r2SCAN+rVV10 run on MgB2O4 (C2/c) finished: mass density = 3.36 g/cm3, E_hull (compound itself excluded from the hull) = 17 meV atom⁻¹, cohesive energy Ec = 6.47 eV atom⁻¹
DFT (r2SCAN) run on AlTi₂O₅ (C2/m), (203̄) face finished: work function Φ = 3.61 eV
HSE06+D3 run on GeIBr (R3̄m) finished: net magnetic moment μ = 0.00 μB per atom
DFT (r2SCAN) run on CdGaAsS (Pmm2) finished: mass density = 4.97 g/cm3, cohesive energy Ec = 2.95 eV atom⁻¹
AMSET without the carriers' screening of phonons (r2SCAN's bands fitted to HSE06's, with spin-orbit coupling) run on Y₂TeSe₂ (Immm) finished: relative contribution of polar optical phonons to hole scattering in the pure crystal at 600 K = 98 %, thermoelectric power factor (PF) anisotropy ratio, best/worst axis, with hole doping optimized for the best axis (AMSET, T = 600 K) = 5.3, AMSET best-axis power factor S²σ at optimal hole doping at 600 K = 8.9 μW/(cm K²), AMSET electrical conductivity at 600 K for a hole concentration of 10¹⁹ cm⁻³ = 16 S/cm, μh (p = 10¹⁹ cm⁻³, 600 K, AMSET) = 10 cm2/V·s
r2SCAN, of the electrons alone, at long wavelengths run on InGa₃O₆ (Cm) finished: optical birefringence = 0.055, refraction index = 1.970
DFT (r2SCAN) run on alpha-pentatantalum trisilicide finished: net magnetic moment μ = 0.00 μB per atom
DFT (r2SCAN) run on LiAu3 (Pm-3m) finished: V/N = 16.3 Å³/atom [lab value: volume = 15.68 Å³/atom (diffraction)]
DFT (r2SCAN) run on Zn₂SnSe₄ (I4̄2m) finished: maximum thickness-mode coupling k_t² for longitudinal bulk acoustic waves = 0.172 %, highest longitudinal piezoelectric charge constant = 1.8 pC/N, highest longitudinal piezoelectric stress constant = 0.11 C m⁻², maximum e31,f = 0.12 C m⁻², maximum piezoelectric voltage constant g33 = 20.2 mV m/N, (e31,f²/ε)_max = 0.2 GPa
DFT (r2SCAN) run on ScMg2Zn (I4/mmm) finished: modulus of rigidity = 37 GPa, E = 90 GPa
DFT (r2SCAN) run on Dy₃MgIn (Cmcm), (100) face finished: work function Φ = 3.44 eV
r2SCAN+U run on MgNb₄VO₁₂ (P1) finished: largest local moment = 2.02 Bohr magnetons, saturation magnetization = 0.00 T, E(lowest non-FM order) − E(FM) = -7 meV per magnetic atom
r2SCAN, for the best-conducting or the mean polarisation run on KPtIn₆ (P4/mmm) finished: first plasmon energy Ep (best-conducting or mean polarisation) = 11.08 eV
DFT (r2SCAN) run on BaLaPb (I4/mmm) finished: mass density = 6.50 g/cm3, E_hull (compound itself excluded from the hull) = 30 meV atom⁻¹, cohesive energy Ec = 3.61 eV atom⁻¹, Fermi-level density of states = 0.48 per eV per atom
DFT (r2SCAN) run on BaPd₂In₃ (P6/mmm) finished: imaginary part of the interband dielectric function averaged over 800–2500 nm = 24.6, mean absorption cross section per unit volume of a small sphere in water at wavelengths from 700 to 1350 nm = 4.9 μm² per μm³, mean absorption cross section per unit volume of a small sphere in water at wavelengths from 400 to 700 nm = 31.5 μm² per μm³
Meep, on r2SCAN run on B20 rhenium monosilicide finished: wire-grid PER at 365 nm = 33.1 dB, wire grid polarizer transmission (365 nm) = 64 %